{"compound": "HfZr7O4", "space_group": "Cm", "method": "MACE-MPA-0 (machine-learned potential)", "maximum zone-centre vibrational frequency of the computational cell [1/cm]": 409.9}
{"compound": "C₆NH₆Br₃", "space_group": "P2₁/m", "method": "rev-vdW-DF2", "calculated largest energy gap near the Fermi level [eV]": 3.385, "calculated E_gap (HOMO-LUMO) [eV]": 3.385}
{"compound": "Bi3InSb2Te9", "system": "neutral Te vacancy (site 7 of 9) in a sheet, 30-atom cell", "method": "HISS", "CBM depth below vacuum [eV]": 4.4}
{"compound": "W₃S₂Se₄", "space_group": "P-6m2", "method": "r2SCAN+rVV10", "lattice constant a [Å]": 3.258, "cell parameter along the c axis [Å]": 20.01, "crystal density [g cm⁻³]": 8.411, "mean nearest-neighbour (NN) spacing [Å]": 2.493, "average distance d_avg from Se to the 3 nearest atoms [Å]": 2.525}
{"compound": "RbLiZnO₂", "space_group": "C2/m", "method": "GAM", "remark": "doubtful: it includes the strain energy of another functional's geometry", "ΔEf [eV per atom]": -1.3}
{"compound": "(010) CsRbHOCl surface", "space_group": "Cm", "system": "thickness t = 6.5 Å", "method": "HSEsol", "ionization potential (IP) [eV]": 5.5}
{"compound": "RbBC₄N₄", "space_group": "I4₁/a", "system": "neutral vacant Rb site, relative to the pure elements, supercell of 40 atoms", "method": "vdW-DF-cx", "remark": "doubtful: it includes the strain energy of another functional's geometry", "formation energy E_f [eV]": 7.3}
{"compound": "ordered Cd₀.₇₅Zn₀.₂₅Se₀.₇₅Te₀.₂₅", "space_group": "Cm", "method": "DFT (PBEsol)", "compression modulus [GPa]": 50}
{"compound": "(11-20) MgAu₂ZnAl surface", "space_group": "P3m1", "system": "thickness t = 4.4 Å", "method": "DFT-LDA", "mean density of states in a window of roughly ±0.2 eV centred on EF [states/eV per atom]": 0.406}
{"compound": "(110) V₅Cr₄ surface", "space_group": "I4/mmm", "system": "thickness t = 12.3 Å", "method": "PET-MAD-S 1.6 (machine-learned potential)", "surface energy σ [J/m2]": 3.1}
{"compound": "(110) ordered CoNiGe₀.₅Si₁.₅ surface", "space_group": "Fmm2", "system": "thickness t = 11.0 Å", "method": "DFT-LDA", "mean density of states in a window of roughly ±0.2 eV centred on EF [states/eV per atom]": 0.587, "largest single-site spin moment (m_max) [μ_B]": 0.000}
{"compound": "ordered Sc₀.₂₅Ga₀.₅Al₀.₂₅N", "space_group": "Ama2", "method": "HSE06 hybrid DFT", "calculated E_gap [eV]": 4.3}
{"compound": "inverse perovskite Sc₃InN", "method": "r2SCAN meta-GGA", "mean density of states in a window of roughly ±0.4 eV centred on EF [states/eV per atom]": 0.458}
{"compound": "ScNb₂B₄", "space_group": "Immm", "method": "optB88-vdW", "mean density of states in a window of roughly ±0.2 eV centred on EF [states/eV per atom]": 0.244}
{"compound": "(110) Co₄Pt₅Zn surface", "space_group": "P4/mmm", "system": "thickness t = 3.8 Å", "method": "r2SCAN+rVV10", "magnetization M [μB per atom]": 1.1}
{"compound": "TiPtPd₂", "space_group": "P4/mmm", "method": "MS-B86bl", "remark": "doubtful: the average over energy may be far from the value at the Fermi level itself, and can even change the other way", "mean density of states in a window of roughly ±0.4 eV centred on EF [states/eV per atom]": 0.553}
{"compound": "ScNi₂P₂", "space_group": "P-3m1", "system": "Nb at the Sc position, 1 out of 6", "method": "r2SCAN+SOC", "mean density of states in a window of roughly ±0.4 eV centred on EF [states/eV per atom]": 0.663}
{"compound": "Si₁₁C", "space_group": "P-4m2", "system": "neutral vacant C site, 48-atom cell, Si-rich growth conditions", "method": "DFT-LDA", "remark": "doubtful: it includes the strain energy of another functional's geometry", "formation energy E_f [eV]": 2.1}
{"compound": "A15 Cr₃Ir", "method": "OFR2", "mean density of states in a window of roughly ±0.4 eV centred on EF [states/eV per atom]": 1.388}
{"compound": "PdNi2P", "space_group": "Cmcm", "system": "(001) surface, 9.7 Å film", "method": "HSE06 hybrid DFT", "remark": "doubtful: it includes the strain energy of another functional's geometry", "surface energy σ [J/m2]": 1.9}
{"compound": "CaSc₂Zn₉", "space_group": "C2/m", "system": "neutral Zn-on-Sc antisite defect, relative to the pure elements, supercell of 36 atoms", "method": "vdW-DF2", "remark": "doubtful: it includes the strain energy of another functional's geometry", "formation energy E_f [eV]": 0.6}
{"compound": "ThCr2Si2-type TbFe₂Ge₂", "space_group": "I4/mmm", "method": "DFT (PBEsol)", "ΔEf [eV per atom]": -0.5}
{"compound": "(110) BeHgS₂ surface", "space_group": "I-42d", "system": "thickness t = 3.8 Å", "method": "PBEsol+D3(BJ)", "remark": "doubtful: it includes the strain energy of another functional's geometry", "surface energy σ [J/m2]": 0.6}
{"compound": "MgZn3O4", "space_group": "Cmcm", "system": "neutral Zn vacancy (site 1 of 2), 32-atom cell", "method": "r2SCAN+D4", "calculated largest energy gap near the Fermi level [eV]": 2.093, "calculated E_gap (HOMO-LUMO) [eV]": 0.000, "expt.": "Mg0.25Zn0.75O (alloy, wurtzite, P63mc): band gap = 3.8 eV (film, 300 K, optical absorption)"}
{"compound": "NbMo₅Pt₂", "space_group": "P-4m2", "system": "neutral vacant Nb site, 32 atoms per supercell", "method": "r2SCAN+SOC", "mean density of states in a window of roughly ±0.4 eV centred on EF [states/eV per atom]": 0.959}
{"compound": "In4Ga3BSb8", "space_group": "P3m1", "method": "PET-OMAD-S (machine-learned potential)", "ΔEf [eV per atom]": 0.0}
{"compound": "Mg₅PdZn₂", "space_group": "Fmmm", "system": "Au at the Pd position, 1 out of 8", "method": "r2SCAN meta-GGA", "substitution energy E_sub [eV]": -0.1}
{"compound": "(100) Rb₂NbO₃F surface", "space_group": "I4mm", "system": "thickness t = 8.0 Å", "method": "SevenNet-0 (machine-learned potential)", "surface energy σ [J/m2]": 0.4}
{"compound": "Sc₄AsTe₄", "space_group": "C2/m", "system": "neutral vacant Sc site (next to 2 As and 4 Te), 27 atoms per supercell", "method": "r2SCAN meta-GGA", "mean outward relaxation of the nearest neighbours around the defect [Å]": 0.032, "greatest distance moved by any host atom [Å]": 0.131}
{"compound": "Ni4Al", "space_group": "Imma", "system": "(001) surface, 5.9 Å film", "method": "PBEsol+SOC", "mean density of states in a window of roughly ±0.2 eV centred on EF [states/eV per atom]": 1.247, "largest single-site spin moment (m_max) [μ_B]": 0.330, "largest absolute orbital contribution to an atom's magnetic moment [μ_B]": 0.039}
{"compound": "ordered Hf₀.₄Zr₀.₄Ti₀.₂N", "space_group": "I4mm", "method": "r2SCAN+SOC", "mean density of states in a window of roughly ±0.2 eV centred on EF [states/eV per atom]": 0.352}
{"compound": "(010) Zr₂ZnAl surface", "space_group": "Amm2", "system": "thickness t = 6.7 Å", "method": "r2SCAN meta-GGA", "mean density of states in a window of roughly ±0.2 eV centred on EF [states/eV per atom]": 0.862}